Task: estimate the the Hubbard-I limit (on PBEsol, with multiplets scaled to measurement) result for rhombohedral Pr$_{2}$ScPt$_{2}$ (R$\bar{3}$, #148).
Answer: f ion's valence in the Hubbard-I limit 3 and energy to bring an electron from the filled bands into the f shell, in the Hubbard-I limit 2.3 eV

Q: What does DFT (r2SCAN) give for ThPtZn (Pnma)?
A: The net magnetic moment is 0.00 μB/atom.

Task: estimate the r2SCAN+rVV10 result for a rhombohedral LiTlO$_{2}$(10$\bar{1}$4) slab (R$\bar{3}$m, #166).
Answer: surface energy 0.67 J/m2

Task: estimate the HSE06+D3 result for PbReO4Cl (Pmn21).
Answer: formation energy -1.50 eV/atom

Task: estimate the PET-MAD result for a hexagonal CaNi$_{3}$Cu$_{2}$(10$\bar{1}$0) slab (P6/mmm, #191).
Answer: transition-state energy for splitting N2 by a learned potential, which relaxed the structures 1.02 eV, adsorption energy of whole N2 by a learned potential, which relaxed the structures -1.85 eV and energy of N2's fragments side by side by a learned potential, which relaxed the structures 0.51 eV

Q: What does VASP (LDA) give for Ga-doped Ge (30 nm, 1×10²⁰ cm⁻³) on P-doped Ge (1×10¹⁷ cm⁻³) annealed for 0.3 s at 750 °C?
A: The active dopant at the surface is 9.99 10¹⁹ cm⁻³.

Q: What does r2SCAN+rVV10 give for BaSrPtTe (F-43m)?
A: The formation energy is -1.22 eV/atom.

Task: estimate the DFT (r2SCAN) result for tetragonal Ba$_{2}$CoNbO$_{6}$ (I4/mmm, #139).
Answer: formation energy -2.70 eV/atom

Q: What does DFT (r2SCAN) give for an orthorhombic CsNaPd$_{4}$P$_{4}$(100) slab (Pmc2$_{1}$, #26)?
A: The surface energy is 0.31 J/m2.

Q: What does DFT (r2SCAN) give for orthorhombic VCrB$_{4}$ (Immm, #71)?
A: The density is 5.14 g/cm³, the energy above competing phases is 18 meV/atom, the cohesive energy is 6.03 eV/atom and the states at Fermi level is 0.40 per eV per atom.

Q: What does DFT (r2SCAN) give for monoclinic PdAsP (Cc, #9)?
A: The volume is 18.4 Å³/atom.

Q: What does PET-MAD, on a structure that it relaxed and DFT didn't give for a tetragonal Pd$_{4}$In(121) slab (I4/m, #87)?
A: The adsorption energy of O by a learned potential, which relaxed the structure is 1.30 eV, the adsorption energy of OH by a learned potential, which relaxed the structure is 0.27 eV and the adsorption energy of O less that of OH by a learned potential, which relaxed the structure is 1.03 eV.

Q: What does r2SCAN+rVV10 give for tetragonal SrPtGe$_{3}$ (I4mm, #107)?
A: The volume is 20.3 Å³/atom.

Q: What does r2SCAN+U give for Ruddlesden-Popper Sr$_{2}$FeO$_{4}$?
A: The volume is 13.2 Å³/atom.

Q: What does DFT (r2SCAN) give for antiferroelectric PbZrO$_{3}$?
A: The density is 8.00 g/cm³, the energy above competing phases is 34 meV/atom and the cohesive energy is 6.12 eV/atom.
In experiments on it, the density is 8.3 g/cm³.

Task: estimate the DFT (PBE) result for tetragonal Nb$_{5}$Si$_{3}$ (I4/mcm, #140).
Answer: density 7.02 g/cm³, energy above competing phases -56 meV/atom, cohesive energy 6.76 eV/atom and states at Fermi level 0.41 per eV per atom
As measured, it has a density of 7.19 g/cm³ (β, X-ray).